Computed values

| crystal | symmetry | system | method | volume [Å³ per atom] | experiment |
|---|---|---|---|---|---|
| Na2LiCa6N3Se3 | C2/m | -1.5% biaxial strain in the (100) plane | PBEsol | 19.0 | - |
| Zr2InN MAX phase | - | +1.6% biaxial strain in the (0001) plane | r2SCAN+rVV10 | 17.7 | - |
| Al2 Mg3 P4 | C2/c | at 6 GPa | r2SCAN | 18.1 | - |
| Ga4TaNb3O16 | C2 | -3.6% uniaxial strain along [001] | r2SCAN | 10.4 | - |
| Ni1 Sc4 | I4/m | - | PBEsol | 20.3 | - |
| Ca1 O6 Pb1 Sn2 | Pmm2 | - | PBEsol | 13.4 | - |
| Li3 Np1 Se4 | Fmmm | - | SevenNet-l3i5 (machine-learned potential) | 21.2 | - |
| Co2Ag2Ru | I4mm | - | PET-OMat-S (machine-learned potential) | 14.2 | - |
| MgMn2SnO6 | R3 | - | PBEsol | 10.6 | - |
| orthorhombic AgCNS | - | - | r2SCAN | 20.0 | volume 20.16 Å³/atom (diffraction) |
| Ba2 O9 Pb1 Sc1 Ti2 | P-3m1 | - | PBEsol | 13.0 | - |
| La2 Ni2 O7 | Fd-3m | - | LDA+U | 11.5 | - |
| N2 Sc1 Y1 | C2/m | - | r2SCAN | 13.1 | - |
| La4 Pt1 Se3 | Cmmm | +1% uniaxial strain along [010] | r2SCAN | 28.8 | - |
| Ag2ZnAl2S5 | Cm | - | r2SCAN | 20.8 | - |
| B20 PtAl | - | - | PBEsol | 14.4 | - |